Within MACE-MPA-0 (machine-learned potential), ordered Sn0.375Ge0.625 in Cm (under biaxial strain of +3% in the (001) plane) is found to have an atomic volume of 28.5 Å^3/atom.
Within MS-PBEl, Y2RhNi in P4/mmm is found to have an atomic volume of 19.8 Å^3/atom.
Within DFT (PBEsol), Cd2HgZn3Te6 in P3m1 is found to have an atomic volume of 31.0 Å^3/atom.
Pd5Pt3Si4 in I-42m was studied in DFT (PBEsol), where its atomic volume equals 15.1 Å^3/atom.
Within vdW-DF-cx, RbScGeCl6 in P312 is found to have an atomic volume of 30.2 Å^3/atom.
AlBN2 in P3m1 (at p = 6 GPa) was studied in TM, where its atomic volume equals 8.0 Å^3/atom.
Within PET-OMat-S (machine-learned potential), SrAg2PtGe in I4mm is found to have an atomic volume of 22.0 Å^3/atom.
Within SCAN, YLaSi2 in Amm2 is found to have an atomic volume of 23.7 Å^3/atom.
Within PET-OMat-S (machine-learned potential), La4Au3Li in P4/mmm is found to have an atomic volume of 27.9 Å^3/atom.
Ba2LuO3Br in P4/nmm was studied in MACE-MPA-0+D3(BJ) (machine-learned potential), where its atomic volume equals 20.9 Å^3/atom.
W2SiC in Imm2 was studied in r2SCAN meta-GGA, where its atomic volume equals 12.8 Å^3/atom.
Measurements on TaIr (Pmma) find a volume of 15.47 Å³/atom (diffraction). Within SCAN, TaIr in P4/mmm is found to have an atomic volume of 15.4 Å^3/atom.
Within HSE06+D3, Ga2TeS in C2/m is found to have an atomic volume of 26.9 Å^3/atom.
Within DFT (PBEsol), Y2AgPt5P2 in I4mm is found to have an atomic volume of 17.2 Å^3/atom.
Within r2SCAN meta-GGA, ScInAl2N4 in P2/m (at p = 2 GPa) is found to have an atomic volume of 10.1 Å^3/atom.
Zn4SeS2Te in Cm was studied in HSE06 hybrid DFT, where its atomic volume equals 22.9 Å^3/atom.
Within TM, AlB4N5 in I-4m2 (at 2.5 GPa) is found to have an atomic volume of 6.6 Å^3/atom.
Within WC, Au2ZrP2 in P-3m1 is found to have an atomic volume of 18.0 Å^3/atom.
Ba3PtAu2As3 in R32 was studied in r2SCAN meta-GGA, where its atomic volume equals 27.1 Å^3/atom.
La2Pt2Al in Immm was studied in r2SCAN meta-GGA, where its atomic volume equals 23.1 Å^3/atom.
ScAu4Al in F-43m was studied in HSE06 hybrid DFT, where its atomic volume equals 18.9 Å^3/atom.
Within MACE-MPA-0 (machine-learned potential), Ba2HfSe4 in I4/mmm is found to have an atomic volume of 31.6 Å^3/atom.
ReSn4 in I4/mmm was studied in HSE06 hybrid DFT, where its atomic volume equals 24.7 Å^3/atom.
Within SCAN, ReAlSn in I4mm is found to have an atomic volume of 16.1 Å^3/atom.